| formula | symmetry | case | method | remark | result | experiment |
|---|---|---|---|---|---|---|
| Zn₅Te₄S | Imm2 | - | DD-r²SCANH with spin-orbit coupling | - | excess of the least direct gap over the band gap by DD-r2SCANH 0.00 eV | - |
| MnRh4 | I4/m | neutral Rh vacancy, Rh-rich | r²SCAN | - | defect formation energy 1.88 eV | - |
| Zr5TiN6 | Cmcm | (312) surface | r²SCAN | - | work function 3.63 eV | - |
| (010)-oriented CaCu₆Ga₆ surface | Immm | - | RPBE | relaxed again to a volume 8% larger than its try's | adsorption energy of N by RPBE 0.37 eV | - |
| Sc₃Si₅ | P6̄2m | dilute W solute | r²SCAN | - | heat of solution of W 0.63 eV; heat of solution of W at saturation 1.57 eV; change of volume by one atom of W 5.2 Å³ | - |
| (210)-oriented Nd₃GaC₃ surface | Pmma | - | r²SCAN+D4 | - | surface energy 1.03 J/m² | - |
| Mg2Pd8Sb | C2/m | - | r²SCAN | - | density 9.85 g/cm³; energy above competing phases 25 meV/atom; cohesive energy 3.99 eV/atom; states at Fermi level 0.36 per eV per atom | - |
| spinel CdRh₂O₄ | - | - | PBEsol | - | net moment 0.00 μB per atom | - |
| hexagonal InGaO₃ | - | - | a search for surface states (r²SCAN) | - | computed reach of empty surface states into the gap 0.17 eV; computed reach of filled surface states into the gap 0.57 eV; computed part of the gap that surface states fill 0.74 eV | - |
| (102)-oriented PbSc₂O₂ surface | I4/mmm | - | r²SCAN | - | surface energy 0.87 J/m² | - |
| La₄Ti₃O₁₂ | R3̄ | - | r²SCAN+U | - | volume 12.3 Å³ per atom | volume 12.33 Å³/atom (diffraction) |
| BaAu₂GeSe₄ | I222 | - | r²SCAN+rVV10 | - | bulk modulus 34 GPa | - |
| K₃Pt₄Tl₄ | I4̄3m | - | r²SCAN+rVV10 | - | bulk modulus 66 GPa | - |
| ScP₃O₉ (scandium metaphosphate) | P1̄ | - | r²SCAN | - | hole self-trapping energy 1.17 eV; depth of the self-trapped hole's level 2.81 eV | - |
| Ta4AlC3 | P63/mmc | (10-10) surface | PBEsol | - | work function 3.90 eV | - |
| ZrMoO4 | I41/amd | - | r²SCAN+U+rVV10 | - | shear modulus 142 GPa; Young's modulus 364 GPa | - |
| (010)-oriented Sr₂Pd₂Sb surface | C2/c | - | r²SCAN | - | work function 3.07 eV | - |
| HfZr₃N₂ | Amm2 | - | r²SCAN+rVV10 | - | net moment 0.00 μB per atom | - |
| Cu3ScSe3 | R-3 | - | r²SCAN | - | net moment 0.00 μB per atom | - |
| AgVTeO₆ | P3̄1c | - | r²SCAN | - | energy of formation -1.41 eV per atom | - |
| (101̄1)-oriented NiAs-type chromium monoantimonide surface | - | - | r²SCAN | - | surface energy 1.11 J/m² | - |
| tetragonal double perovskite barium yttrium tantalate | - | - | HSE06 | - | net moment 0.00 μB per atom | - |
| Li4CrO5 | P-1 | - | r²SCAN | - | energy of formation -2.05 eV per atom | - |
| CuPt-type InGaP₂ | - | - | HSE06 | - | computed least direct gap 1.48 eV; computed band gap with spin-orbit coupling 1.45 eV; density 4.45 g/cm³; energy above competing phases 40 meV/atom | band gap 1.8 eV (CuPt-ordered, 298 K, spontaneously ordered sample, approximate value), band gap 1.8 eV (spontaneously ordered sample, approximate value) |